At the DFT-PBEsol level, W2Co2CuAl3 (Pmmm) (at 8 GPa) shows a density of states within about 0.2 eV of the Fermi energy of 0.738 states/eV per atom.
According to DFT-PBE, GeO (Cmc2₁, orthorhombic) (at a pressure of 2 GPa) has a computed min. direct gap of 2.076 eV.
At the DFT-PBEsol level, tetragonal ZrO₂ (+3% strain along [110], no Poisson relaxation) (remark: without LO-TO splitting) shows a highest phonon wavenumber at q = 0 (without LO–TO splitting) of 624 cm^-1. Measurements on unstrained ZrO2 (tetragonal, P42/nmc) find a highest zone-centre phonon of 648 cm⁻¹ (powder, Raman spectroscopy).
At the PET-OMat-S (machine-learned potential) level, InSb-I shows a relative energy vs. the wurtzite polymorph of 0.03 meV per atom.
At the GFN1-xTB (tight binding) level, ordered AlSb₀.₂₅P₀.₂₅As₀.₅ (Pm, monoclinic) (remark: without LO-TO splitting) shows a highest phonon wavenumber at q = 0 (without LO–TO splitting) of 412 cm^-1.
At the MACE-MPA-0 (machine-learned potential) level, TaVC₂ (P-6, hexagonal) shows an elastic constant C44 of 72.57 GPa and a ν_VRH of 0.409.
According to DFT-r2SCAN, VNbTaN₃ (P3m1, trigonal) (+3% strain applied along the [0001] axis) (remark: doubtful) has a density of states within about 0.2 eV of the Fermi energy of 0.061 states/eV per atom.
According to DFT-HSE06, Hf₂PbBaO₆ (Pmm2, orthorhombic) has a computed min. direct gap of 4.979 eV.